formula, space group, functional, modulus of rigidity (G) [GPa], E [GPa], expt.
NbAlB, Cmcm, r2SCAN meta-GGA, 133, 324, -
monoclinic Zn3N2, C2/m, r2SCAN meta-GGA, 36, 99, -
orthorhombic Ca2BeP2, Ibam, r2SCAN+rVV10, 44, 108, -
hexagonal In3TeSe2, P6_3cm, r2SCAN+rVV10, 14, 36, -
Cd2SnGeP4, I-4, r2SCAN meta-GGA, 35, 89, -
rhombohedral Pd4Al3Ge, R3, r2SCAN meta-GGA, 69, 182, -
tetragonal YSn2O3Cl, P4/nmm, r2SCAN meta-GGA, 33, 79, -
Y2Si2O7, Pcca, DFT (PBEsol), 51, 134, "Y2Si2O7 (C2/m): shear modulus 65 GPa; Y2Si2O7 (beta (type C), C2/m): Young's modulus 188 GPa (ceramic, 300 K, nanoindentation)"
rhombohedral Y2Ga2Sb, R-3m, r2SCAN meta-GGA, 48, 118, -
triclinic BiTaO5, P-1, r2SCAN meta-GGA, 67, 170, -
Pt3In3Ge4, Im-3m, r2SCAN meta-GGA, 48, 127, -
orthorhombic CaNd2Ga2O7, Cmc2_1, r2SCAN meta-GGA, 73.7, 193, -
trigonal CuTe, P-3m1, r2SCAN+rVV10, 12, 33, -
Ca2NiHfO6, P21/c, r2SCAN meta-GGA, 101, 257, -
tetragonal Y2ScS4, I4/mmm, r2SCAN meta-GGA, 50, 124, -
monoclinic CuAl3PN5, P2_1, r2SCAN+rVV10, 120, 305, -
monoclinic Sc35Al12N25, C2/m, r2SCAN meta-GGA, 106, 255, -
hexagonal Zr2AuC, P6_3/mmc, r2SCAN meta-GGA, 54, 145, -
tetragonal BiCdO2I, P4mm, r2SCAN+D4, 11, 31, -
HgZn3Si4As8, P2221, r2SCAN meta-GGA, 45, 111, -
orthorhombic Sc2CoIrSi2, Pmc2_1, r2SCAN meta-GGA, 92, 228, -
monoclinic SrLaZnTaO6, P2_1, r2SCAN meta-GGA, 65, 170, -
trigonal AlSiTe3, P-31m, r2SCAN+rVV10, 18, 45, -
triclinic Li2W2O7, P-1, r2SCAN meta-GGA, 30, 77, -